Calculated properties

Task: estimate the vdW-DF3-opt2 result for YNiSi3 in Cmmm.
Answer: lattice constant a 3.926 Å, lattice constant b 20.947 Å and lattice constant c 3.943 Å
In the lab, YNiSi3 (Cmmm) shows a = 3.93, b = 21.021, c = 3.96 Å (single crystal, single-crystal X-ray diffraction, on the paper's own axes).

Q: What does vdW-DF3-opt2 give for half-Heusler ZrNiSn in F-43m, no. 216?
A: The lattice constant a is 6.105 Å.
Measurements on it find a = 6.113 Å (high-resolution synchrotron powder diffraction).

Task: estimate the DFT-LDA result for zircon-type YbVO₄.
Answer: lattice constant a 6.963 Å and lattice constant c 6.134 Å
In the lab, it shows a = 7.034, c = 6.243 Å (tetragonal).

Task: estimate the BEEF-vdW result for tetragonal WB.
Answer: lattice constant a 3.144 Å and lattice constant c 16.976 Å
As measured, it has a = 3.11, c = 16.92 Å (tetragonal).

Q: What does r2SCAN+D3 give for CsCl-type LuPd in Pm-3m, no. 221?
A: The lattice constant a is 3.395 Å.
In experiments on it, a = 3.422 Å (diffraction).

Task: estimate the r2SCAN+D4 result for LaOBr in P4/nmm.
Answer: lattice constant a 4.143 Å and lattice constant c 7.494 Å
In the lab, it shows a = 4.159 Å (PbFCl type).

Q: What does vdW-DF2 give for BiTeI in P3m1, no. 156?
A: The lattice constant a is 4.575 Å and the lattice constant c is 7.212 Å.
In experiments on it, a = 4.31, c = 6.83 Å (CdI2 type (C6)).

Task: estimate the revTPSS result for HgCl in I4/mmm.
Answer: lattice constant a 4.566 Å and lattice constant c 11.068 Å
In the lab, it shows a = 4.45, c = 10.89 Å (calomel, tetragonal).